Simulation summary

MgZn₄Se₄Te(1 0 0) surface in Imm2, film thickness 8.2 Å
functional: r2SCAN+D4
electron affinity: 3.6 eV

LaAuInGa₂ in Imm2
functional: LDA
density of states within about 0.2 eV of the Fermi level: 0.302 states/eV per atom

D019 WCo₃
functional: r2SCAN
volume: 11 Å³ per atom
measured: volume 11.69 Å³/atom (diffraction)

zinc-blende SiGe, substitutional zinc impurity at the silicon site, substitution level 1/27
functional: HSE03
remark: doubtful
net spin moment of the cell: 2 μB

WPd₂(1 0 0) surface in Immm, film thickness 4.1 Å
functional: LDA
remark: doubtful
density of states within about 0.2 eV of the Fermi level: 1.174 states/eV per atom

Pb₅Sn₂Se₇(0 0 1) surface in C2/m, film thickness 9.5 Å
functional: LDA
remark: doubtful: it includes the strain energy of another functional's geometry
surface energy: 0.4 J/m²

BaCaSbBr in R3̄m, neutral missing calcium atom, supercell size: 32 atoms
functional: r2SCAN
net spin moment of the cell: 2 μB
largest spin moment on one atom: 0.313 μB

MgInVCl₆ in P312
functional: optB88-vdW
density of states within about 0.2 eV of the Fermi level: 0.666 states/eV per atom
spin polarisation near the Fermi level: 99.91 %
largest spin moment on one atom: 2.047 μB

BaGa₄O₇ in C2/c, substitutional nitrogen impurity at the oxygen site (site 3 of 4), substitution level 1/14
functional: PBEsol+D3
net spin moment of the cell: 1 μB
largest spin moment on one atom: 0.787 μB

Mg₂SeI₂ in P3̄m1
functional: LDA
volume: 27 Å³ per atom

Co₃Si in P6₃/mmc, substitutional antimony impurity at the cobalt site, substitution level 1/18
functional: LDA
density of states within about 0.4 eV of the Fermi level: 1.297 states/eV per atom

Mg2TeS in Cmmm
functional: PET-MAD-S 1.6+D3(BJ) (machine-learned potential)
remark: doubtful: the cell and its end members may not have kept one structure
energy of mixing from MgTe and MgS in the P42/mnm structure: 24.05 meV/atom

ScRu₂Ga₂(1 0 0) surface in P4/mbm, film thickness 10.6 Å
functional: r2SCAN+SOC
remark: doubtful: it includes the strain energy of another functional's geometry
surface energy: 2.2 J/m²

ZrSn₂PtSe₈ in C2, freestanding sheet, 2-layer
functional: HSE06
electron effective mass: 0.81 electron masses

CoPdAu₂In in P3m1, neutral indium antisite on the gold site (11-fold site), supercell size: 30 atoms
functional: r2SCAN
mean outward shift of the defect site's first shell of neighbours: 0.019 Å
largest shift of a host atom: 0.106 Å

Sr₂CoTaO₆ in Fm3̄m, substitutional rubidium impurity at the strontium site, substitution level 1/8
functional: r2SCAN
remark: doubtful: two programs disagree under PBEsol
net spin moment of the cell: 17 μB